Calculated properties

formula; space group; case; method; remark; result; experimental value
green phase BaTm2CuO5; -; -; r2SCAN+U; "in its own antiferromagnetic order; 4f moments left out"; net magnetic moment μ 0.0 Bohr magnetons per atom; -
CdI2-type cobalt bromide; -; -; revTPSS; it relaxed far from the starting structure; computed band gap 1.0 eV; CoBr2 (P-3m1): band gap = 3.0 eV (film, 1 layer, scanning tunnelling spectroscopy)
β-pyrochlore CsOs2O6; -; -; rVV10; -; net magnetic moment μ 0.0 Bohr magnetons per atom; -
rock-salt potassium bromide; #225; -; HSE06+D3; -; "G_iso 9.21 GPa; effective isotropic Young modulus Y 23.6 GPa; ν_iso 0.282; C11 46.6 GPa; C12 3.8 GPa; C13 3.8 GPa"; shear modulus = 7.8 GPa (polycrystal, 298 K), Young's modulus = 26.9 GPa (cubic, single crystal), Poisson's ratio = 0.3 (rocksalt), C11 = 34.6 GPa (adiabatic), C12 = 5.8 GPa (cubic, single crystal, 298 K)
CaNb2O6; Pbcn; on the r2SCAN structure; HSE06; -; computed band gap 5.3 eV; -
tetradymite-type Sb2Te2Se; -; -; vdW-DF2; -; volume per atom 36 Å³/atom; volume = 30.32 Å³/atom (302 K, diffraction)
tetragonal lanthanum oxychloride; -; -; r²SCAN; -; computed Eg (direct) 4.57 eV; -
C15 Laves phase TaV2; -; -; r2SCAN+rVV10, corrected for spin-orbit coupling; -; ΔHf -0.1 eV/atom; -
CeNi2Al3; #191; -; RPBE; -; volume per atom 17 Å³/atom; -
bismuth zinc oxyborate; #32; -; r2SCAN+rVV10, corrected for spin-orbit coupling; -; computed Eg (direct) 2.83 eV; -
xenotime yttrium orthophosphate; #141; at the r2SCAN geometry; DD-RSH-CAM with spin-orbit coupling; -; computed band gap 10.0 eV; optical gap = 8.55 eV (powder, 7 K, exciton peak in VUV luminescence excitation spectrum)
K3Cu3Th2S7; #63; -; PBEsol; -; volume per atom 23 Å³/atom; K3Cu3Th2S7 (Pbcn): volume = 23.32 Å³/atom (273 K, diffraction)